First-principles data

crystal & symmetry & theory & cell volume per atom [Å3/atom] & observed \\
\hline
Rb2LiCrI6 & P-3m1 & PET-OMat-S (machine-learned potential) & 40.9 & - \\
CrNbF6 & P4/mmm & GGA-PBEsol & 15.7 & CrNbF6 (I4/mmm): volume 16.22 Å³/atom (293 K, diffraction) \\
MgAgCu & P4/nmm & r²SCAN & 15.8 & - \\
HgZn3SSe3 & Cm & PET-MAD-S 1.6 (machine-learned potential) & 23.4 & - \\
VZnCd2Ga3 & C2/m & r²SCAN & 17.7 & - \\
PtSn4 & Ccce & MACE-MPA-0 (machine-learned potential) & 24.5 & volume 23.39 Å³/atom (diffraction) \\
Lu4Te3SO3 & C2 & GGA-PBEsol & 20.7 & - \\
YRhBi2 & C2/m & PET-OMat-S (machine-learned potential) & 25.3 & - \\